DFT results

Co₆Al₅Ge (space group #65)
functional: r²SCAN
volume: 11 Å³ per atom

Zr₂PdN (space group #63)
functional: r²SCAN
volume: 15 Å³ per atom

K4IBr2Cl (space group Imma)
functional: r2SCAN+rVV10
volume: 36 Å³ per atom

(NO₂)SbF₆ (space group #65)
functional: r2SCAN+rVV10
volume: 13 Å³ per atom

TeSe (space group #63)
functional: r2SCAN+rVV10
volume: 27 Å³ per atom

Ba4LaPt3O12 (space group C2/m)
functional: r²SCAN
volume: 16 Å³ per atom

Na2CaSnAs2 (space group Pmc21)
functional: r2SCAN+rVV10
volume: 25 Å³ per atom

ZrRhPtIn (space group I-4m2)
functional: r²SCAN
volume: 17 Å³ per atom

Ti₃Ni₄Al (space group #123)
functional: r²SCAN
volume: 13 Å³ per atom

C₇H₁₂O₆ (space group #4)
functional: r2SCAN+rVV10
volume: 8 Å³ per atom

SnSe (space group #107)
functional: r2SCAN+rVV10
volume: 27 Å³ per atom
measured: SnSe (Fm-3m): volume 27.27 Å³/atom (diffraction)

K₂RuCl₄F₂ (space group #12)
functional: r²SCAN
volume: 22 Å³ per atom